Calculated properties

crystal  symmetry  case  lab value  functional  remark  result
Fe₄TeSe₃S₄  No. 8  -  -  GGA-PBEsol  doubtful: the gap is so narrow that the bands may be inverted  effective mass of electrons 1.64 mₑ
CuMnNiGeO₆  No. 146  -  -  HSE06 hybrid DFT  not the ground state  maximum site-projected spin moment 2.960 μB
HfSnS2Te2  P3m1  -  -  r2SCAN+D3(BJ)  -  a-axis length 3.827 Å; unit-cell parameter c 25.52 Å
Na₄Al₂Sc₂Te₃Se₅  No. 8  -  -  revTPSS  doubtful: it includes the strain energy of another functional's geometry  enthalpy of formation -1.18 eV atom⁻¹
CrFeRh₄Ga₂  No. 123  rhodium-site iridium, 1 in 16  -  MACE-MPA-0 (machine-learned potential)  -  substitution energy E_sub 0.33 eV
MgRh₄Zn₃  No. 166  (112̄0) surface, 10.6 Å film  -  HSE06 hybrid DFT  -  computed bandgap 0.00 eV
delafossite CuInO2  R-3m  Ru substituting for In, 1 in 7  -  vdW-DF-cx  -  total spin magnetic moment of the cell 1.039 μB; maximum site-projected spin moment 0.816 μB
Ba₂PdPH  No. 11  (010) surface, 4.4 Å film  -  DFT-LDA  -  E_vac − E_VBM 3.08 eV
NbCu₂  No. 191  (101̄0) surface, 11.0 Å film  -  WC  doubtful: it includes the strain energy of another functional's geometry  E_surf 2.81 J m⁻²
LaAu2Ag2  I4/mmm  (100) surface, 6.0 Å film  -  HISS  -  DOS near E_F (about ±0.2 eV) 0.386 states/eV per atom
VW₂  No. 139  vanadium-site tin, 1 in 9  -  r2SCAN meta-GGA  -  DOS near E_F (about ±0.4 eV) 0.578 states/eV per atom
Sn₃SiS₆  No. 146  -  -  HSE06 hybrid DFT  -  effective mass of electrons 0.74 mₑ
ScHfPt₄In₂  No. 187  -  -  GGA-PBEsol  -  DOS near E_F (about ±0.4 eV) 0.506 states/eV per atom
cadmium diphosphide  No. 33  phosphorus-site zinc (site 2 of 2), 1 in 16  undoped CdP2 (P43212): band gap 2.06 eV (single crystal, 300 K)  HSE06 hybrid DFT  -  computed largest energy gap near the Fermi level 0.676 eV; computed HOMO-LUMO energy gap ΔE_HL 0.000 eV
Ta₃MoAsP₃  No. 38  neutral interstitial arsenic, 24-atom cell, from the pure elements  -  HSE06 hybrid DFT  doubtful: it includes the strain energy of another functional's geometry  energy of formation 6.85 eV
Ba2Au3SnSb4  C222  Sr substituting for Ba, 1 in 6  -  HSE06 hybrid DFT  -  substitution energy E_sub 0.58 eV
V₃Cr  No. 12  -  -  GGA-PBEsol  -  a-axis length 5.051 Å; unit cell dimension b 8.276 Å; unit-cell parameter c 2.909 Å; crystallographic density D_x 6.841 g/cm^3; average distance from each atom to its closest neighbor 2.483 Å; mean bond length at the V site for 14-fold coordination 2.697 Å
RhSn₂  No. 140  tin-site scandium, 1 in 16  -  r2SCAN meta-GGA  -  DOS near E_F (about ±0.4 eV) 0.368 states/eV per atom
Co₃Cu₂NiAl₆  No. 6  -  -  SG4  doubtful  DOS near E_F (about ±0.4 eV) 0.489 states/eV per atom
MgPd₆Ag₅  No. 12  -  -  r2SCAN meta-GGA  -  a-axis length 4.054 Å; unit cell dimension b 12.21 Å; unit-cell parameter c 7.729 Å
Ta₂WMoP₄  No. 187  (112̄0) surface, 6.5 Å film  -  r2SCAN meta-GGA  -  average distance from each atom to its closest neighbor 2.416 Å; geometric slab thickness excluding atomic radii 5.176 Å; minimum atomic pair distance r_min 2.366 Å
WTiMo2S8  Pmm2  neutral Mo vacancy (site 1 of 2), 24-atom cell  -  r2SCAN+D3(BJ)  -  DOS near E_F (about ±0.4 eV) 0.557 states/eV per atom
SnI2O6F2  P21  neutral I vacancy (site 2 of 2), 44-atom cell  -  HSE06+SOC  -  computed HOMO-LUMO energy gap ΔE_HL 3.221 eV; total spin magnetic moment of the cell 1 μB; maximum site-projected spin moment 0.396 μB; largest single-atom μ_orb (magnitude) 0.001 μB
Ir₂Si  No. 62  silicon-site cobalt, 1 in 8  -  r2SCAN+rVV10  -  DOS near E_F (about ±0.4 eV) 0.516 states/eV per atom; spin polarisation of the electronic states near the Fermi level -5.07 %; total spin magnetic moment of the cell 3.209 μB; maximum site-projected spin moment 2.186 μB